First-principles data

| Compound | Symmetry | System | experimental value | Functional | Remark | Result |
|---|---|---|---|---|---|---|
| beta-silicon nitride(0001) surface | - | film thickness 5.9 Å | Si3N4 (phase not stated): mean surface energy = 1.8 J/m² (clean powder) | non-SCC DFTB (tight binding) | - | surface energy per unit area 1.60 J m-2 |
| VNbO4 | #119 | - | - | HSE | - | largest atomic spin magnetic moment 1.859 μB |
| ScN | I4/mmm | neutral Sc vacancy, under -3% of biaxial strain in the (001) plane, 32-atom cell, N-rich | - | GGA-PBE | - | formation enthalpy 5.17 eV |
| LuTe2 | P4/nmm | neutral Lu interstitial, 24-atom cell, Te-rich | - | PET-OMat-S (machine-learned potential) | - | formation enthalpy 4.91 eV |
| Pd4Au3Ag2In3(010) surface | #44 | film thickness 6.3 Å | - | vdW-DF-cx | doubtful: it includes the strain energy of another functional's geometry | surface energy per unit area 1.46 J m-2 |
| TaAsBr | #160 | sheet, 1 layer thick | - | GGA-PBEsol | doubtful | WF 3.76 eV |
| antifluorite K2ReCl6 | Fm-3m | - | volume = 26.64 Å³/atom (diffraction) | GGA-PBE | not the ground state | average volume per atom 27.9 Å3/atom |
| ordered In0.8Ga0.2As(100) surface | #44 | film thickness 8.6 Å | - | GGA-PBE | - | surface energy per unit area 0.45 J m-2 |